First-principles data

Formula  Space group  Case  measured  Theory  Remark  Result
Mo$_4$SSe$_7$  Cm  -  -  PBE+D3(BJ)  -  directionally averaged hole effective mass (harmonic mean) 0.899 m₀
SnSi3C2Ge2  Pm  -  -  DFT-r2SCAN  -  min. Ge–1NN distance 2.374 angstrom
WMo2  C2/m  -2% biaxial strain in the (001) plane  -  DFT-PBEsol  -  computed E$_g$ 0.00 eV
rock-salt YbTe  -  -  -  DFT-HSE06  4f levels left out  computed E$_g$ (direct) 3.295 eV
NaAlTe$_2$  I4/mcm  -1% biaxial strain in the (001) plane  -  DFT-PBEsol  -  out-of-plane strain ε$_⊥$ for the (001) orientation 0.292 %
Sb2WO6  Aea2  -  Sb2WO6 (P-1): volume 14.04 Å³/atom (295 K, diffraction)  PET-OMAD-S (machine-learned potential)  -  mean atomic volume 13.5 Å^3/atom
cubic K2AgInCl6  Fm-3m  -  -  DFT-PBE  doubtful  polycrystalline transverse sound velocity 1.490 km/s; Debye characteristic temperature from elastic data 163.4 K
In$_3$Ga$_2$P$_3$As$_2$  R3m  -  -  DFT-PBEsol  without LO-TO splitting  highest-frequency Γ mode without LO–TO splitting 334 cm-1
NbAu$_7$  Im$\bar{3}$m  -  -  revPBE  -  computed E$_g$ 0.00 eV
La$_5$Mn$_3$In$_2$  I2$_1$3  -  -  DFT-PBE  -  maximum site-projected spin moment 3.050 μ_B
PtCo$_2$Ni  P3m1  -2.4% uniaxial strain along [1-100]  -  DFT-PBEsol  -  DOS near E$_F$ (about ±0.2 eV) 0.875 states/eV per atom; avg. Fermi velocity v$_F$ 3.582 10⁵ m/s; spin polarization ratio near the Fermi energy -59.69 %; maximum site-projected spin moment 1.740 μ_B; strain energy 7.384 meV per atom; uniaxial stress (tension positive) -8.302 GPa
ZrTiN$_2$  P4/mmm  -  -  DFT-r2SCAN  -  DOS near E$_F$ (about ±0.2 eV) 0.413 states/eV per atom
Ga$_3$P$_2$As  I$\bar{4}$m2  -  -  DFT-PBEsol  -  ρ 4.581 g/cm3; average nearest-neighbour interatomic distance 2.376 angstrom; lattice constant a 3.899 angstrom; c 16.50 angstrom; average of the 4 shortest interatomic distances from the Ga site 2.386 angstrom
InGaAsSb  R3m  -  -  revPBE  -  mean atomic volume 30.4 Å^3/atom
CaPdBr$_6$  R$\bar{3}$  -  -  RPBE  -  ΔH$_f$ -1.05 eV per atom
PtAu  Fd$\bar{3}$m  -  -  PET-OMAD-S (machine-learned potential)  -  ΔH$_f$ 0.04 eV per atom